Calculated properties

compound, space group, case, observed, functional, remark, result
cubic LiCd, #227, -, -, LDA, -, formation energy -0.30 eV per atom
monoclinic WMoSi₄ (1 0 0) surface, #12, 7.8 Å thick film, -, RPBE, doubtful: it includes the strain energy of another functional's geometry, surface energy 2.36 J/m²
Sn4As3, R-3m, "(10-11) surface, 7.0 Å film", -, PBE, doubtful: it includes the strain energy of another functional's geometry, surface energy 0.45 J/m²
rock-salt ScSb, Fm-3m, -, volume = 25.14 Å³/atom (diffraction), PET-OMAD-S (machine-learned potential), -, volume 24.4 Å³ per atom
rhombohedral GaAlNP, #160, "neutral P_Al, cell size N_atoms = 28", -, PBE, -, largest shift of a host atom 0.206 Å
YAl3N4, C2/m, -, -, PBE, -, theoretical band gap 1.76 eV
C40 vanadium disilicide (0001) surface, -, 10.6 Å thick film, -, r2SCAN, -, net magnetic moment 0.25 μB per atom
Ge₄Se₃Te, -, nanosheet, -, PBEsol, doubtful, electron affinity 3.47 eV